Compound & Symmetry & System & Functional & Remark & top zone-centre optical mode [cm^-1] & measured \\
\hline
NbZn2Al3 & P4/mmm & - & PET-OMAD-S (machine-learned potential) & without LO-TO splitting & 298 & - \\
tetragonal Ga$_{4}$BP$_{5}$ & I$\bar{4}$m2 & - & r²SCAN & without LO-TO splitting & 638 & - \\
triclinic Sb$_{4}$O$_{7}$ & P$\bar{1}$ & in the unit cell of Bi$_{4}$O$_{7}$ & GGA-PBEsol & without LO-TO splitting & 693 & - \\
tetragonal TiCo$_{3}$Ga$_{4}$ & P4/mmm & - & HSE06 & without LO-TO splitting & 268 & - \\
Ge3SiO8 & R-3 & - & r²SCAN & without LO-TO splitting & 764 & - \\
FrCsPb2F6 & Fm-3m & - & GGA-PBEsol & without LO-TO splitting & 418 & - \\
monoclinic GaHBr & C2/m & - & GGA-PBEsol & without LO-TO splitting & 4149 & - \\
monoclinic chlorofluoromethane (CH$_{2}$ClF) & P2$_{1}$ & under 1 GPa pressure & HSE06+D3 & without LO-TO splitting & 3224 & - \\
orthorhombic TaTi$_{2}$ & Cmmm & - & GGA-PBEsol & without LO-TO splitting & 224 & - \\
hexagonal Ga$_{4}$Se$_{3}$S & P6$_{3}$mc & +1.2% (0001) biaxial strain & SevenNet-0+D3(BJ) (machine-learned potential) & without LO-TO splitting & 287 & unstrained Ga4Se3S (alloy, P-6m2): highest zone-centre phonon = 324.9 cm⁻¹ (300 K, Raman scattering) \\
hexagonal Ti$_{2}$Se & P6$_{3}$/mmc & in the unit cell of Zr$_{2}$Se & r²SCAN & without LO-TO splitting & 224 & - \\
orthorhombic W$_{3}$Ru & Immm & in the unit cell of V$_{3}$Ru & HSE06 & without LO-TO splitting & 294 & - \\
CdPb3TeSSe2 & Amm2 & - & GGA-PBEsol & without LO-TO splitting & 139 & - \\
Au6Sb3Te2Se & Cm & - & r²SCAN & without LO-TO splitting & 146 & - \\
monoclinic Mg$_{2}$Bi$_{2}$O$_{7}$ & C2/m & - & r²SCAN & without LO-TO splitting & 816 & - \\
orthorhombic Sc$_{2}$FeRuIn$_{2}$ & Amm2 & uniaxial strain ∥ [100]: +2.4% & MACE-MPA-0 (machine-learned potential) & without LO-TO splitting & 238 & - \\
orthorhombic mercuric fluoride (HgF$_{2}$) & Pnma & - & GGA-PBEsol & without LO-TO splitting & 367 & - \\
tetragonal CaPtN & P4$_{2}$/mmc & +1.5% (110) biaxial strain & GGA-PBEsol & without LO-TO splitting & 895 & - \\
orthorhombic NH$_{4}$I & Imm2 & - & GGA-PBEsol & without LO-TO splitting & 3272 & - \\
trigonal MgPd$_{3}$Ag$_{2}$ & P$\bar{3}$m1 & - & HSE06 & without LO-TO splitting & 236 & - \\
rhombohedral In$_{5}$Ga$_{2}$As$_{3}$Sb$_{4}$ & R3m & - & r²SCAN & without LO-TO splitting & 243 & - \\
hexagonal CuCNS & P6$_{3}$mc & - & PET-OMat-S (machine-learned potential) & without LO-TO splitting & 2194 & CuCNS (3-layer polytype, R3m): highest zone-centre phonon = 2173 cm⁻¹ (powder, Raman) \\
hexagonal YVB$_{4}$ & P6/mmm & - & PET-OMat-S (machine-learned potential) & without LO-TO splitting & 787 & - \\
hexagonal Cu$_{3}$Ag$_{3}$Al$_{2}$ & P$\bar{6}$2m & - & GGA-PBEsol & without LO-TO splitting & 312 & - \\